First-principles data

ordered WSe1.5Te0.5 (Imm2), (010)-plane biaxial strain: -1.5% | PBE+D3(BJ) | longest Se bond length in the first coordination shell: 2.539 Å | strain along the (010) plane normal: 0.659 %
ordered Ge0.5Si0.5O2 (P21) | mBJ | theoretical VBM–CBM gap: 6.86 eV
tetragonal Sr2NiMoO6, +2% strain applied along the [100] axis | r2SCAN+rVV10 | net magnetization: 0.20 Bohr magnetons per atom
HfTa2Nb2Ge5 (R3m) | r2SCAN | atomic volume: 18.3 Å^3/atom
TaNbN2 (P3m1) | optB88-vdW | N(E) within ~0.2 eV of E_F: 0.248 states/eV per atom | average Fermi velocity: 3.261 10⁵ m/s
Fe (Fd-3m) | PBE+rVV10L | net magnetization: 2.34 Bohr magnetons per atom [experiment: Fe (bcc, Im-3m): saturation moment per atom = 2.2 μB (0 K)]
HfV2TiO8 (Cmm2) | PET-OMat-S (machine-learned potential) (remark: without LO-TO splitting) | top zone-centre optical mode: 767 1/cm
α-GeTe (R3m), (0001)-plane biaxial strain: +0.8% | PBEsol | lattice parameter a: 4.196 Å | lattice constant c: 10.41 Å | crystallographic density D_x: 6.284 g/cm³ | average nearest-neighbor distance: 2.840 Å | shortest center-to-vertex distance in the Ge coordination polyhedron: 2.840 Å | longest Ge bond length in the first coordination shell: 3.133 Å [experiment: unstrained GeTe (rhombohedral, R3m): a = 4.17, c = 10.71 Å, density = 6.19 g/cm³]
ordered Hf0.25Ti0.75Si (Pmmm), (001) in-plane biaxial strain of +4.5%, no out-of-plane cell relaxation | PBEsol | N(E) within ~0.2 eV of E_F: 0.612 states/eV per atom | total energy per atom referenced to zero strain: 48.48 meV atom⁻¹ | mean in-plane stress (negative in compression): 10.71 GPa
KScSn2O6 (Amm2) | PBE | hole effective mass (harmonic mean over directions): 1.652 m₀
PtOSe (P3m1) | HSE06+SOC | theoretical VBM–CBM gap: 0.49 eV
CdV2O4 (I41/a) | r2SCAN | largest local spin magnetic moment μ_spin: 1.860 Bohr magnetons [experiment: CdV2O4 (I41/amd): ordered moment = 1.19 μB (powder, for V)]
W3ReS6Se2 (P3m1) | PBE+D3(BJ) | N(E) within ~0.4 eV of E_F: 0.222 states/eV per atom
Mg5ZnO6 (C2/m), (010) in-plane biaxial strain of +1.5%, no out-of-plane cell relaxation | PBE | average nearest-neighbor distance: 2.141 Å | shortest center-to-vertex distance in the O coordination polyhedron: 2.128 Å | longest O bond length in the first coordination shell: 2.192 Å
cubic SrRuO3, at 10 gigapascals | HSE06 | largest local spin magnetic moment μ_spin: 1.107 Bohr magnetons [experiment: SrRuO3 (Pnma) at ambient pressure: ordered moment = 1.4 μB (for Ru, neutron powder diffraction)]
Ba3P4 (Fdd2) | TASK | hole effective mass (harmonic mean over directions): 0.815 m₀